Crystal, Symmetry, System, Functional, Remark, Result, observed
ZnReO3, "R-3, #148", -, DFT-PBEsol, -, elastic constant C33 353.0 GPa; elastic constant C44 42.42 GPa; Poisson's ratio (Voigt–Reuss–Hill average) 0.362; aggregate compressional wave velocity VP 5.516 km/s; vt (polycrystal) 2.565 km/s; θD from the mean sound velocity 395.7 K, -
Pb2ZnO3, "Immm, #71", -, DFT-PBEsol, -, formation energy from the elements -1.0 eV per atom, -
Ag2HgSiS2Se2, "C2, #5", -, PET-OMat-S (machine-learned potential), -, compression modulus 44 GPa, -
V2W, I4/mmm, -, r²SCAN+SOC, -, calculated band-gap energy 0.0 eV, -
Nb3Mo2Co, "P4/mmm, #123", -, r²SCAN+rVV10, -, V/N 16 Å^3/atom, -
GeSb2Se4, "R-3m, #166", uniaxial strain ε = -1.5% along [0001], r²SCAN+rVV10, -, length of lattice vector a 4.019 Å; unit cell dimension c 38.19 Å; D_calc 5.893 g cm⁻³; average nearest-neighbor distance 2.793 Å; shortest Se nearest-neighbour distance 2.784 Å; maximum distance from Se to its first-shell neighbors 2.992 Å, -
MgZn2O3, "I4/mmm, #139", -, hybrid DFT (HSE06), -, calculated band-gap energy 3.4 eV, "MgZn2O3 (alloy, P63mc): band gap = 3.99 eV (film, optical transmission)"
Y2Ag2Se3S, Cm, at 2 GPa, GAM, -, calculated band-gap energy 1.8 eV, -
Zr2CoNi, "P21/m, #11", under an applied pressure of 4 GPa, EAM (force field), doubtful: it relaxed to a cell whose proportions differ from the given one's by over 8%; without LO-TO splitting, maximum zone-center phonon frequency (no LO-TO splitting) 293 cm^-1, -
GeSn5C2, "R3m, #160", -, DFT-PBEsol, -, density of states N(E) averaged over approximately EF ± 0.2 eV 0.329 states/eV per atom, -
MoSi2-type Cr2Al, -, -, PET-OMat-S (machine-learned potential), -, lowest zone-centre optic mode frequency (negative when imaginary) 222.2 cm^-1, -
Au4Se4Br3Cl, "P1, #1", -, HSE06+D3(BJ), -, V/N 26 Å^3/atom, -
MgZrRuRh, "P4mm, #99", -, DFT (r2SCAN), -, ab-plane electron-phonon resistivity at 300 K 8.581 μΩ-cm; phonon-limited resistivity along the c axis at 300 K 7.271 μΩ-cm; e-ph coupling constant 0.175; mean free path of electrons at 300 K 17.08 nm, -
AlPSSe3, "P1, #1", -, hybrid DFT (HSE06), -, calculated band-gap energy 2.5 eV, -
Ga8TeSe7, P3m1, -1.5% uniaxial strain along [11-20], B3LYP+SOC, -, calculated min. direct gap 1.396 eV, -
ZnIn2SnO6, "R3, #146", -, DFT-PBEsol, -, formation energy from the elements -1.6 eV per atom, -